Computed values

Within DFT-r2SCAN, Ca2CoNi2 (space group C2/m) (remark: not the ground state) is found to have a net magnetic moment μ of 0.00 Bohr magnetons per atom.

Within rSCAN, cubic FeV (space group Pm3̄m) (-3% biaxial strain parallel to (001)) (remark: doubtful) is found to have a net magnetic moment μ of 0.41 Bohr magnetons per atom. In experiments on unstrained FeV (CuZn type, Pm-3m), the saturation moment per atom is 0.49 μB (0 K, ordered state).

Within DFT-r2SCAN, MnFeB2 (space group Amm2) is found to have a net magnetic moment μ of 1.11 Bohr magnetons per atom. As measured, MnFeB2 (alloy, Pnma) has a saturation moment per atom of 0.6816 μB (magnetometry).

Within HISS, tetragonal CoPd₂Al₃ (space group P4/mmm) (remark: doubtful: it relaxed to a cell whose proportions differ from the given one's by over 8%) is found to have a net magnetic moment μ of 0.27 Bohr magnetons per atom.